DFT results

Task: estimate the DFT-PBEsol result for A15 V3Pb.
Answer: volume 15.2 Å³ per atom
Experimentally, V3Pb (Pm-3n) has a volume of 15.04 Å³/atom (diffraction).

Task: estimate the PET-OMat-S+D3(BJ) (machine-learned potential) result for trigonal ordered Cd0.5Zn0.5O in P3m1 (under 5 GPa pressure).
Answer: volume 13.7 Å³ per atom

Task: estimate the MACE-MPA-0 (machine-learned potential) result for orthorhombic Al4 Ta1 Ti1 in Imma (+1.5% [010] uniaxial strain).
Answer: volume 16.0 Å³ per atom

Q: What does EAM (force field) give for tetragonal Al1 Cu1 in P4/mmm (remark: doubtful: it relaxed to a cell whose proportions differ from the given one's by over 8%)?
A: The volume is 12.6 Å³ per atom.
Measurements on Al1 Cu1 (C2/m) find a volume of 14.03 Å³/atom (diffraction).

Q: What does PET-MAD-S 1.6 (machine-learned potential) give for γ-TiH in P42/mmc?
A: The volume is 9.9 Å³ per atom.

Task: estimate the DFT-PBEsol result for Li4HgGeO4 in C2/m.
Answer: volume 10.7 Å³ per atom

Task: estimate the LAK result for A-type Lu2O3 in P-3m1 (-1.5% equibiaxial strain in (0001)).
Answer: volume 12.9 Å³ per atom
Experiment gives unstrained Lu2O3 (I213) a volume of 14.02 Å³/atom (diffraction).

Q: What does MACE-MPA-0 (machine-learned potential) give for monoclinic ordered In0.5Ga1.5O3 in Cm?
A: The volume is 12.2 Å³ per atom.

Task: estimate the DFT (LDA) result for perovskite BaSnO3.
Answer: volume 13.7 Å³ per atom
In the lab, it shows a volume of 13.87 Å³/atom (diffraction).

Task: estimate the PET-MAD-S 1.6 (machine-learned potential) result for HfMoCo2Si2 in Pmc21 (-0.75% biaxial strain in the (001) plane).
Answer: volume 13.1 Å³ per atom

Task: estimate the MACE-MPA-0 (machine-learned potential) result for tetragonal Nb1 P1 S4 in I-4.
Answer: volume 26.7 Å³ per atom

Q: What does revPBE give for cubic K2SeBr6?
A: The volume is 37.4 Å³ per atom.
In the lab, it shows a volume of 30.91 Å³/atom (diffraction).

Q: What does DFT-PBEsol give for MgBi2TiO6 in R-3 (-3% biaxial strain in the (0001) plane)?
A: The volume is 11.7 Å³ per atom.

Q: What does PET-MAD-S 1.6+D3(BJ) (machine-learned potential) give for LiGaAsCl in I212121 (+2% biaxial strain in the (010) plane)?
A: The volume is 22.7 Å³ per atom.

Task: estimate the DFT (LDA) result for trigonal Pb1 S1 Se1 Zn1 in P3m1 (-1.5% [0001] uniaxial strain).
Answer: volume 22.7 Å³ per atom

Task: estimate the DFT (LDA) result for In2Ga2Se3Te in P3m1 (+0.5% biaxial strain in the (0001) plane).
Answer: volume 27.6 Å³ per atom

Q: What does DFT-PBE give for orthorhombic Mg1 Mn2 Se3 in Cmcm (+1.5% equibiaxial strain in (001))?
A: The volume is 20.3 Å³ per atom.

Task: estimate the SevenNet-0 (machine-learned potential) result for tetragonal Cs1 F6 Sc1 Tl2 in I4/m.
Answer: volume 21.6 Å³ per atom

Task: estimate the DFT-r2SCAN result for tetragonal ordered Sn0.1Si0.4Ge0.5 in I-4 (+0.8% [001] uniaxial strain).
Answer: volume 22.6 Å³ per atom

Q: What does DFT-r2SCAN give for trigonal ordered MgS0.5Te0.5 in P3m1?
A: The volume is 27.8 Å³ per atom.

Q: What does DFT (LDA) give for perovskite KCoF3?
A: The volume is 12.4 Å³ per atom.
Measurements on KCoF3 (Pm-3m) find a volume of 13.49 Å³/atom (diffraction).

Q: What does rev-vdW-DF2 give for monoclinic Cl6 Lu1 Y1 in C2 (+1% [100] uniaxial strain)?
A: The volume is 28.7 Å³ per atom.

Q: What does PET-MAD-S 1.6 (machine-learned potential) give for orthorhombic Ga3 Pt5 in Cmmm?
A: The volume is 14.9 Å³ per atom.
In experiments on Ga3 Pt5 (Cmmm), the volume is 14.74 Å³/atom (diffraction).

Q: What does DFT-PBEsol give for trigonal Se in P3221 (under 4.5 GPa pressure)?
A: The volume is 21.4 Å³ per atom.
In the lab, Se (P21/c) at ambient pressure shows a volume of 29.81 Å³/atom (299 K, diffraction).

Q: What does DFT-PBEsol give for tetragonal S5 Ta1 V1 in I4mm (under 4 GPa pressure)?
A: The volume is 28.7 Å³ per atom.

Q: What does PET-OMat-S (machine-learned potential) give for tetragonal Cd2 Hg1 Se1 Te2 in I-4m2?
A: The volume is 34.3 Å³ per atom.

Task: estimate the DFT-PBE result for monoclinic Ge1 S6 Si1 Sn1 in Cc (under 2 GPa pressure).
Answer: volume 23.6 Å³ per atom

Q: What does WC give for monoclinic As1 Ga6 Sb5 in Cm?
A: The volume is 28.1 Å³ per atom.

Task: estimate the PBE+U result for orthorhombic Ba1 Mn2 Nb2 O9 in Cmc21.
Answer: volume 13.8 Å³ per atom

Q: What does DFT-PBEsol give for Sn3Si in R3m?
A: The volume is 31.0 Å³ per atom.

Q: What does DFT (LDA) give for cubic Au1 Mn1 in Pm-3m (+0.5% [001] uniaxial strain)?
A: The volume is 15.0 Å³ per atom.

Q: What does PET-OMat-S (machine-learned potential) give for orthorhombic Al1 O4 Ta1 in Cmc21 (+0.75% equibiaxial strain in (001))?
A: The volume is 12.3 Å³ per atom.
In the lab, unstrained Al1 O4 Ta1 (C2/m) shows a volume of 11.73 Å³/atom (diffraction).